Zr-V-Al compound ZrVAl2 (I4/mmm, no. 139), on the lattice of TiVAl2 by PET-MAD-S 1.6 (machine-learned potential) → lowest optical phonon frequency at Γ (imaginary shown as negative) 116.5 cm^-1
Cu2MnZrO4 (Amm2) by HSE → formation enthalpy -1.8 eV/atom
AuAsO4 (C2/c, no. 15) by r²SCAN → relative permittivity εr (electronic contribution, averaged over directions) 3.972, directionally averaged long-wavelength refractive index 1.993
Fr2TlInI6 (francium thallium indium iodide) (Fm-3m, no. 225) by HSE → theoretical minimum direct band gap 2.331 eV, orientationally averaged effective hole mass (harmonic average) 0.490 mₑ
Te (P3121) by HSE (remark: without LO-TO splitting) → highest Γ-point phonon frequency 158 cm^-1 [lab value: highest zone-centre phonon 142 cm⁻¹ (Raman)]
Ca3W2N6 (calcium tungsten nitride) (I4/mmm, no. 139), -2.4% biaxial strain in the (001) plane by MS1 → theoretical band-gap energy 0.0 eV
Ca2CdIBr5 (Cm), +2.4% uniaxial strain along [010], other dimensions held by HSE06+D3(BJ) → theoretical band-gap energy 3.8 eV
B2 RhGa (Pm-3m) by AM05 → density of states within about 0.2 eV of the Fermi energy 0.417 states/eV per atom, average Fermi velocity 4.733 10⁵ m/s
AlInAsSb (Pmm2, no. 25), -2.4% biaxial strain in the (100) plane by GW (G0W0@HSE06) → theoretical minimum direct band gap 1.266 eV
PNO (I212121, no. 24) by GGA-PBEsol → formation enthalpy -1.3 eV/atom [lab value: PNO (alloy, I-42d): formation enthalpy -371.7 kJ/mol (298 K, high-temperature solution calorimetry in sodium molybdate melt)]
Cd3ZnSeTe3 (Pmm2, no. 25) by r²SCAN (remark: doubtful: two programs disagree under PBEsol) → relative permittivity εr (electronic contribution, averaged over directions) 7.444, directionally averaged long-wavelength refractive index 2.728
Mg3ZnSe4 (P-43m) by HSE → theoretical minimum direct band gap 3.225 eV
SrZrPd2 (P4/mmm), -0.5% biaxial strain in the (001) plane by rMS-RPBEl → density of states within about 0.2 eV of the Fermi energy 0.639 states/eV per atom, average Fermi velocity 4.167 10⁵ m/s, energy difference ΔE with respect to the unstrained lattice 0.617 meV/atom, mean biaxial stress (tension positive) -0.708 GPa
Ba4SrTe5 (barium strontium telluride) (R-3m, no. 166) by MS-PBEl → volume 44 Å^3/atom
NaLi2Sb (sodium lithium antimonide) (Fm-3m, no. 225) by PBEsol on HSE06 bands with spin–orbit coupling → 300 K electron mobility averaged over x, y and z 184.7 cm²/(V s), direction-averaged hole drift mobility at 300 K 117.7 cm²/(V s)
CaZnP (calcium zinc phosphide) (C2/m, no. 12), +1% uniaxial strain along [010] by PET-MAD-S 1.6+D3(BJ) (machine-learned potential) → lowest optical phonon frequency at Γ (imaginary shown as negative) 108.9 cm^-1
Sr-Mg-Ga compound SrMg6Ga2 (P4/mmm, no. 123) by HSE → volume 24 Å^3/atom
LaLi2O6I (R-3, no. 148), at 8 GPa by HSE → theoretical minimum direct band gap 5.359 eV
CuIn2PS2 (I-4m2) by r²SCAN (remark: without LO-TO splitting) → highest Γ-point phonon frequency 333 cm^-1
zinc-blende CdSe (F-43m) by PET-OMAD-S (machine-learned potential) → polycrystalline shear modulus in the Voigt-Reuss-Hill approximation 14.65 GPa, Young's modulus (Voigt–Reuss–Hill average) 40.13 GPa, elastic tensor component C11 62.15 GPa, elastic tensor component C12 45.66 GPa, elastic tensor component C44 21.52 GPa, maximum zone-centre phonon frequency ω_max of the modelled cell 181.4 cm^-1 [lab value: CdSe (F-43m): Young's modulus 53 GPa (film, on GaSb (211)B substrate, nanoindentation); CdSe (P63mc): shear modulus 15 GPa (polycrystal, 298 K)]
SnGeSi6 (Pmm2, no. 25), at 4 GPa by DFT-LDA → lowest optical phonon frequency at Γ (imaginary shown as negative) 61.83 cm^-1
HfVTi2N4 (hafnium vanadium titanium nitride) (Pmmm, no. 47) by GGA-PBEsol → density of states within about 0.2 eV of the Fermi energy 0.468 states/eV per atom, polycrystalline shear modulus in the Voigt-Reuss-Hill approximation 176.6 GPa, Young's modulus (Voigt–Reuss–Hill average) 440.8 GPa, Hill-averaged Poisson ratio 0.248, polycrystalline longitudinal elastic wave velocity vl 8.036 km/s, transverse sound velocity vt of the polycrystalline aggregate 4.650 km/s
SrMgO2 (R-3m) by GGA-PBEsol (remark: doubtful) → orientation-averaged phonon thermal conductivity at 300 K 4.817 W/(m·K), lattice thermal conductivity perpendicular to the c axis at 300 K 4.133 W/(m·K), κL along the c axis at 300 K 6.184 W/(m·K), Tr(κL)/3 at 300 K with zero isotopic mass variance 4.834 W/(m·K)
In2AlN3 (indium aluminum nitride) (P-3m1, no. 164) by TASK → theoretical band-gap energy 2.1 eV
Zn3HgSeTe3 (R3m, no. 160), at 2 GPa by r²SCAN → lowest optical phonon frequency at Γ (imaginary shown as negative) 18.49 cm^-1
Zn4S2SeTe (I-42m, no. 121) by vdW-DF3-opt2 → CBM effective mass 0.12 mₑ
ZrS3 (zirconium sulfide) (P21/m, no. 11), +1.5% uniaxial strain along [100] by r2SCAN+D3(BJ) → d_max from Zr to its first coordination shell 2.750 Å, mean transverse normal strain -0.215 %
Hg2Cd4Se4TeS (Cm, no. 8) by AM05 (remark: doubtful: it includes the strain energy of another functional's geometry) → formation enthalpy -0.4 eV/atom
SnMg4GeO8 (F-43m, no. 216) by HSE06+BSE → refractive index at 589 nm including excitonic effects 1.931
Be2CdHgSe4 (beryllium cadmium mercury selenide) (I-4, no. 82) by GGA-PBEsol → volume 22 Å^3/atom
AcLuTe3 (actinium lutetium telluride) (Cmcm, no. 63) by GGA-PBEsol (remark: without LO-TO splitting) → highest Γ-point phonon frequency 165 cm^-1
Sc-Au-Cu compound Sc3Au2Cu (P4/mmm, no. 123) by LAK (remark: doubtful: it includes the strain energy of another functional's geometry) → formation enthalpy -0.6 eV/atom